{"formula": "half-Heusler HfPtGe", "xc": "GGA-PBEsol", "hole effective mass (harmonic mean over directions) [m₀]": 0.326, "Voigt–Reuss–Hill shear modulus [GPa]": 66.35, "modulus of elasticity (Hill average) [GPa]": 175.7, "elastic stiffness coefficient c11 [GPa]": 229.0, "elastic stiffness coefficient c12 [GPa]": 135.2}
{"formula": "magnesium aluminate spinel", "case": "-2% uniaxial strain along [001]", "xc": "LAK", "remark": "doubtful", "hole effective mass (harmonic mean over directions) [m₀]": 3.724}
{"formula": "cubic calcium fluoride", "xc": "LDA", "hole effective mass (harmonic mean over directions) [m₀]": 1.900}
{"formula": "O3-NaScO2", "xc": "LDA", "hole effective mass (harmonic mean over directions) [m₀]": 0.964}
{"formula": "α-alane (AlH3)", "case": "at 15 GPa", "xc": "GLLB-SC", "hole effective mass (harmonic mean over directions) [m₀]": 0.727}
{"formula": "3C-SiC", "sg": "F-43m", "case": "+4.5% biaxial strain in the (110) plane, other dimensions held", "xc": "LDA", "hole effective mass (harmonic mean over directions) [m₀]": 0.514, "strain energy [meV per atom]": 70.88, "avg. in-plane stress (+ = tension) [GPa]": 22.82, "experimental value": "unstrained SiC (3C, F-43m): hole mass = 0.45 m_e"}
{"formula": "chalcopyrite-type LiPN2", "case": "at 15 GPa", "xc": "GGA-PBEsol", "hole effective mass (harmonic mean over directions) [m₀]": 1.236}
{"formula": "ordered Al0.25In0.75N", "sg": "P-43m", "xc": "AM05+SOC", "remark": "doubtful", "hole effective mass (harmonic mean over directions) [m₀]": 0.954}
{"formula": "Na2HgO2", "sg": "I4/mmm", "case": "-3% biaxial strain in the (001) plane", "xc": "PBE+D3(BJ)", "remark": "doubtful", "hole effective mass (harmonic mean over directions) [m₀]": 1.826}
{"formula": "zinc-blende InP", "sg": "F-43m", "case": "-1.2% uniaxial strain along [111]", "xc": "PBE+D3(BJ)", "hole effective mass (harmonic mean over directions) [m₀]": 0.125, "experimental value": "unstrained InP (F-43m): hole mass = 0.4 m_e (averaged)"}
{"formula": "α-germanium telluride", "sg": "R3m", "case": "at 1 GPa", "xc": "GGA-PBEsol", "remark": "doubtful: the gap is so narrow that the bands may be inverted", "hole effective mass (harmonic mean over directions) [m₀]": 0.101, "experimental value": "GeTe (R3m): hole mass = 0.3 m_e (2e+20 carriers per cm³, density-of-states)"}
{"formula": "Mg2TiSiO6", "sg": "R3", "xc": "GGA-PBEsol", "remark": "doubtful", "hole effective mass (harmonic mean over directions) [m₀]": 1.605}
{"formula": "BAlN2", "sg": "P3m1", "xc": "GGA-PBEsol", "hole effective mass (harmonic mean over directions) [m₀]": 0.836, "Voigt–Reuss–Hill shear modulus [GPa]": 143.8, "modulus of elasticity (Hill average) [GPa]": 362.5, "elastic stiffness coefficient c11 [GPa]": 438.6, "elastic stiffness coefficient c12 [GPa]": 160.3}
{"formula": "BeHgS2", "sg": "R3m", "case": "+3.6% uniaxial strain along [0001], other dimensions held", "xc": "GGA-PBEsol", "hole effective mass (harmonic mean over directions) [m₀]": 0.252, "strain energy [meV per atom]": 12.57, "axial stress under uniaxial loading (tensile positive) [GPa]": 5.830}
{"formula": "beta-lithium antimonide", "case": "+5.4% shear strain between [001] and [110]", "xc": "r²SCAN", "hole effective mass (harmonic mean over directions) [m₀]": 0.306, "strain energy [meV per atom]": 8.836, "shear stress [GPa]": 2.783}
{"formula": "rock-salt BaO", "sg": "Fm-3m", "xc": "GGA-PBE", "hole effective mass (harmonic mean over directions) [m₀]": 1.050, "Voigt–Reuss–Hill shear modulus [GPa]": 35.45, "modulus of elasticity (Hill average) [GPa]": 90.93, "elastic stiffness coefficient c11 [GPa]": 116.8, "elastic stiffness coefficient c12 [GPa]": 46.04, "elastic stiffness coefficient c44 [GPa]": 35.49, "experimental value": "shear modulus = 35.37 GPa (rock salt, 298 K, adiabatic, Hill average of single-crystal constants, ultrasonic pulse), C11 = 125.7 GPa (single crystal, 293 K, ultrasonic), C12 = 48.1 GPa (single crystal, 293 K, ultrasonic), C44 = 34 GPa (single crystal, single-crystal ultrasonics)"}
{"formula": "K2PdC2", "sg": "P-3m1", "case": "+1% uniaxial strain along [0001]", "xc": "GGA-PBE", "remark": "doubtful", "hole effective mass (harmonic mean over directions) [m₀]": 0.763}
{"formula": "MgAl2GeN4", "sg": "I-4", "case": "on the lattice of MgGa2GeN4", "xc": "r²SCAN", "remark": "doubtful", "hole effective mass (harmonic mean over directions) [m₀]": 1.594}
{"formula": "zincblende cadmium telluride", "case": "-1% biaxial strain in the (110) plane", "xc": "r2SCAN+D4", "hole effective mass (harmonic mean over directions) [m₀]": 0.211, "strain energy [meV per atom]": 1.659, "avg. in-plane stress (+ = tension) [GPa]": -0.658, "experimental value": "unstrained CdTe (F-43m): hole mass = 0.72 mₑ (of the heavy hole)"}
{"formula": "K2PdBr4", "sg": "P4/mmm", "case": "+2% uniaxial strain along [001]", "xc": "GGA-PBEsol", "remark": "doubtful", "hole effective mass (harmonic mean over directions) [m₀]": 3.451}
{"formula": "wurtzite zinc oxide", "sg": "P63mc", "case": "-2.25% biaxial strain in the (0001) plane, other dimensions held", "xc": "GGA-PBEsol", "hole effective mass (harmonic mean over directions) [m₀]": 0.432, "strain energy [meV per atom]": 14.92, "avg. in-plane stress (+ = tension) [GPa]": -7.990, "experimental value": "unstrained ZnO (wurtzite, P63mc): hole mass = 0.59 m_e (single value)"}
{"formula": "MgCd2Te3", "sg": "P3m1", "xc": "LDA", "hole effective mass (harmonic mean over directions) [m₀]": 0.204}
{"formula": "cubic Li3Bi", "sg": "Fm-3m", "xc": "GLLB-SC", "hole effective mass (harmonic mean over directions) [m₀]": 0.259}
{"formula": "KNa2CuO2", "sg": "I4mm", "case": "at 8 GPa", "xc": "GGA-PBEsol", "remark": "doubtful", "hole effective mass (harmonic mean over directions) [m₀]": 2.283}